DFT results

Ba$_{2}$CaS$_{3}$ in P-3m1
functional: PET-OMAD-S (machine-learned potential)
shear modulus (VRH average): 27.70 GPa
Young's modulus E in the Hill approximation: 69.73 GPa
c$_{11}$: 79.56 GPa
c$_{12}$: 28.36 GPa
c$_{13}$: 34.33 GPa
c$_{33}$: 80.95 GPa

MgZn$_{3}$Se$_{2}$Te$_{2}$ in Cm
functional: PET-OMAD-S (machine-learned potential)
shear modulus (VRH average): 20.10 GPa
Young's modulus E in the Hill approximation: 53.15 GPa
Poisson's ratio (Voigt–Reuss–Hill average): 0.322
polycrystalline P-wave velocity: 3.904 km s⁻¹
isotropic aggregate V$_{S}$: 2.001 km s⁻¹
elastic Debye temperature θ$_{D}$: 224.7 K

MgCd2Zn2O5 in R3m
functional: DFT-PBEsol
shear modulus (VRH average): 28.45 GPa
Young's modulus E in the Hill approximation: 78.97 GPa
c$_{11}$: 152.4 GPa
c$_{12}$: 95.17 GPa
c$_{13}$: 90.04 GPa

Cd$_{2}$HgZn$_{3}$Se$_{6}$ in P3m1
functional: DFT-PBEsol
shear modulus (VRH average): 19.80 GPa
Young's modulus E in the Hill approximation: 53.19 GPa
c$_{11}$: 81.74 GPa
c$_{12}$: 44.10 GPa
c$_{13}$: 38.97 GPa

rock-salt BaO
functional: DFT-r2SCAN
shear modulus (VRH average): 37.31 GPa
Young's modulus E in the Hill approximation: 96.19 GPa
c$_{11}$: 132.0 GPa
c$_{12}$: 48.01 GPa
c$_{44}$: 34.48 GPa
highest Γ-point phonon frequency of the simulation cell: 189.8 1/cm
measured: shear modulus 36 GPa (298 K), C11 121 GPa (rocksalt), C12 48.1 GPa (single crystal, 293 K, ultrasonic), C44 34 GPa (single crystal, single-crystal ultrasonics)

Y2ScInN4 in P4mm
functional: PET-MAD-S 1.6 (machine-learned potential)
shear modulus (VRH average): 116.3 GPa
Young's modulus E in the Hill approximation: 282.2 GPa
c$_{11}$: 322.6 GPa
c$_{12}$: 66.01 GPa
c$_{13}$: 96.95 GPa
c$_{33}$: 310.7 GPa

VSn$_{3}$O$_{8}$ in Immm
functional: MACE-MPA-0 (machine-learned potential)
shear modulus (VRH average): 77.46 GPa
Young's modulus E in the Hill approximation: 203.3 GPa
highest Γ-point phonon frequency of the simulation cell: 714.6 1/cm
Poisson's ratio (Voigt–Reuss–Hill average): 0.312
polycrystalline P-wave velocity: 6.780 km s⁻¹
isotropic aggregate V$_{S}$: 3.542 km s⁻¹

Sn4Ge7Pb in P3m1
functional: GFN1-xTB (tight binding)
shear modulus (VRH average): 17.42 GPa
Young's modulus E in the Hill approximation: 47.49 GPa
c$_{11}$: 76.61 GPa
c$_{12}$: 49.63 GPa
c$_{13}$: 41.95 GPa
c$_{33}$: 103.5 GPa